Within r²SCAN+rVV10, PdAuCu₂ (R3m, no. 160) is found to have an average volume per atom of 13.9 Å³/atom. Zn4La (I4/mmm) was studied in r²SCAN, where its density of states within about 0.2 eV of the Fermi energy equals 0.318 states/eV per atom, its intraband plasma frequency ωp (isotropic average) equals 4.870 eV, its direction-averaged resistivity scaling figure of merit (ρ0λ) equals 16.70 10⁻¹⁶ Ω m², its (ρλ)_ab equals 19.71 10⁻¹⁶ Ω m² and its ρλ along the c-axis equals 12.80 10⁻¹⁶ Ω m². Within GGA-PBEsol, FrAgS (Cmcm, no. 63) (remark: without LO-TO splitting) is found to have a highest phonon wavenumber at q = 0 (without LO–TO splitting) of 356 cm-1. Within HISS+SOC, HfTiZn (P4/nmm, no. 129) is found to have an average volume per atom of 17.9 Å³/atom. Within GGA-PBEsol, BaScLiSSe₂ (Cmcm, no. 63) (+1% biaxial strain in the (100) plane) is found to have an E(ε) − E(0) of 1.497 meV/atom and a half-trace of the in-plane stress tensor (compression negative) of 1.052 GPa. Ta3W5 (Pmm2) was studied in r²SCAN+SOC, where its density of states within about 0.2 eV of the Fermi energy equals 0.778 states/eV per atom. WTaMoRu (P4mm) was studied in GGA-PBEsol, where its ΘD (elastic) equals 377.1 K. In the lab, unstrained C (diamond, Fd-3m) shows a band gap of 5.48 eV (0 K). Within LDA, diamond (carbon) (+4.5% shear strain between [110] and [001]) is found to have a calculated electronic band gap of 3.98 eV. Within HSE, GeSi2 (I-4m2) (-3% biaxial strain in the (001) plane) is found to have a calculated smallest direct gap of 1.335 eV. BaPtSe₆ (P-1, no. 2) was studied in MS0, where its ΔHf equals -0.60 eV atom⁻¹. Ti₃Te (P6₃/mmc, no. 194) was studied in HSE12s, where its density of states within about 0.2 eV of the Fermi energy equals 0.828 states/eV per atom. ordered In₀.₂₅Al₀.₇₅P₀.₅As₀.₅ (Amm2, no. 38) (+3.6% uniaxial strain along [100]) was studied in r²SCAN, where its a-axis lattice constant equals 4.152 angstrom, its cell length b equals 8.042 angstrom, its length of lattice vector c equals 11.15 angstrom, its calculated density equals 3.636 g cm⁻³, its average nearest-neighbor distance equals 2.435 angstrom and its distance from phosphorus to the closest atom in its first coordination shell equals 2.396 angstrom. Experiment gives unstrained AgIn2 (I4/mcm) a volume of 22.17 Å³/atom (diffraction). φ-AgIn2 (I4/mcm) (-4.5% biaxial strain in the (110) plane) was studied in PET-OMAD-S (machine-learned potential), where its average volume per atom equals 20.9 Å³/atom. ordered BaS₀.₂Se₀.₈ (Immm, no. 71) (+1.6% uniaxial strain along [010]) was studied in r²SCAN, where its E(ε) − E(0) equals 2.288 meV/atom and its uniaxial stress (+ tensile, − compressive) equals 1.234 GPa. Experimentally, GeSe (Pnma) has a formation enthalpy of -50.3 kJ/mol (298.15 K). GeSe (Cmcm) was studied in PET-OMAD-S (machine-learned potential) (remark: doubtful: it includes the strain energy of another functional's geometry), where its ΔHf equals -0.18 eV atom⁻¹. Within HSE, Si₂Al₃ (R-3m, no. 166) (on the lattice of Ga2Al3) is found to have a calculated electronic band gap of 0.00 eV.